Calculated properties

According to r2SCAN+U, SrCaCoP2O8 [P-1] has a bulk modulus of 84 GPa.
At the r2SCAN level, the La-Ni-Ga compound La3NiGa [C2/m] shows a bulk modulus of 45 GPa.
According to r2SCAN, the calcium tin niobium oxide Ca7Sn16NbO32 [Cm] has a bulk modulus of 76 GPa.
At the r2SCAN level, the strontium indium germanide Sr2InGe [P21/m] shows a bulk modulus of 36 GPa.
According to r2SCAN, Ta5Ni4P4 [I4/m] has a bulk modulus of 242 GPa.
At the r2SCAN level, NdDyC4 [C2/m] shows a bulk modulus of 116 GPa.
According to r2SCAN, the Mg-Zr-Ir compound MgZr2Ir2 [I4/mmm] has a bulk modulus of 141 GPa.
According to r2SCAN+rVV10, AuCu3-type Sn3Th [Pm-3m] has a bulk modulus of 78 GPa.
At the r2SCAN level, Sc4TaN5 [I4/m] shows a bulk modulus of 242 GPa.
According to r2SCAN+rVV10, cubic TiSrO3 has a bulk modulus of 173 GPa. Experiment gives TiSrO3 (Pm-3m) a bulk modulus of 168.6 GPa (pulse-echo ultrasonics at ambient conditions).
According to r2SCAN+rVV10, N4S4O2 [P21/c] has a bulk modulus of 14 GPa.
According to r2SCAN+rVV10, the mercury beryllium telluride HgBe2Te3 [Cc] has a bulk modulus of 54 GPa.
At the r2SCAN+rVV10 level, the bismuth indium telluride BiInTe [P-3m1] shows a bulk modulus of 24 GPa.
According to r2SCAN+rVV10, MoTa2SeS5 [Cm] has a bulk modulus of 53 GPa.
According to r2SCAN, the strontium silver tin oxide Sr3AgSn12O16 [P1] has a bulk modulus of 28 GPa.
According to r2SCAN+rVV10, Cu2AgAsTe4 [I-42m] has a bulk modulus of 56 GPa.
According to r2SCAN, W2O11P2 [P21/m] has a bulk modulus of 63 GPa.
According to r2SCAN, YNa3Si2O7 [P63] has a bulk modulus of 76 GPa.
At the r2SCAN level, Zr26FeP27 [Fm-3m] shows a bulk modulus of 139 GPa.
At the r2SCAN level, the barium lanthanum oxide Ba2La2O5 [Pnma] shows a bulk modulus of 67 GPa.
At the r2SCAN+rVV10 level, CuAg2SbSe4 [I-42m] shows a bulk modulus of 57 GPa.
According to r2SCAN, Ba3PtGa2 [Pnma] has a bulk modulus of 21 GPa.
According to r2SCAN, the dysprosium rhodium boride Dy2Rh6B [Fm-3m] has a bulk modulus of 193 GPa.
At the r2SCAN+rVV10 level, AgIn16Ge16Te47 [P1] shows a bulk modulus of 25 GPa.